DFT results

Li2HgSiSe3Te (Cm) by HSE06 -> volume per atom 25.5 Å^3/atom
TaV2C2 (R-3m) by r2SCAN+SOC -> volume per atom 11.1 Å^3/atom
NbTi3C2N2 (I4/mmm) by HISS -> volume per atom 9.8 Å^3/atom
YZrN2 (R-3m) by MACE-MPA-0 (machine-learned potential) -> volume per atom 13.3 Å^3/atom
HfWO4 (Cmmm) by r²SCAN -> volume per atom 11.9 Å^3/atom
Sn5SSe2Te2 (R3m) by LDA -> volume per atom 27.0 Å^3/atom
Mg5SSeTe3 (R3m), uniaxial strain ∥ [0001]: -0.8% by r²SCAN -> volume per atom 29.7 Å^3/atom
NbAl5 (R-3c) by LDA -> volume per atom 15.7 Å^3/atom
Tl2CdZnF6 (Fm-3m) by PBEsol+U -> volume per atom 15.4 Å^3/atom
MgZn3Se3Te (Amm2), under biaxial strain of -1.5% in the (001) plane by GAM -> volume per atom 26.7 Å^3/atom
BaNi3 (R-3m), uniaxial strain ∥ [0001]: +2% by PBEsol -> volume per atom 19.0 Å^3/atom
CsRbV2N4 (F-43m), uniaxial strain ∥ [110]: -2% by AM05 -> volume per atom 17.7 Å^3/atom
Nb3Mo (Fm-3m) by PBEsol -> volume per atom 16.8 Å^3/atom
silicon(IV) oxide (SiO2) (C2221), at 2 GPa by PBEsol -> volume per atom 13.9 Å^3/atom; vs measured: SiO2 (C2221) at ambient pressure: volume = 15.08 Å³/atom (diffraction)
3C-carborundum (F-43m) by PET-OMat-S (machine-learned potential) -> volume per atom 10.5 Å^3/atom; vs measured: volume = 10.35 Å³/atom (diffraction)
ordered In0.8Ga0.2N (C2/m) by r²SCAN -> volume per atom 12.0 Å^3/atom
Y4N2S2Se (C2/m) by r²SCAN -> volume per atom 21.9 Å^3/atom
Cs2AgAuTe2 (P-6m2), uniaxial strain ∥ [0001]: -1% by PBEsol -> volume per atom 35.4 Å^3/atom
Ta2VC2Si (I4mm) by PET-MAD-S 1.6 (machine-learned potential) -> volume per atom 13.1 Å^3/atom
Cs2Al2P2S (C2/m), under biaxial strain of -2% in the (001) plane by HSE12s+SOC -> volume per atom 27.2 Å^3/atom
Mg2Sn2PAs3 (C2) by HSE06 -> volume per atom 26.9 Å^3/atom
Zr2PbGeS6Se2 (Cm), at 6 GPa by PET-OMat-S+D3(BJ) (machine-learned potential) -> volume per atom 19.8 Å^3/atom
CaAu2GaAl (I-4m2) by HSE06 -> volume per atom 20.6 Å^3/atom
ZrNbRu2 (P4/mmm) by HSE06 -> volume per atom 16.2 Å^3/atom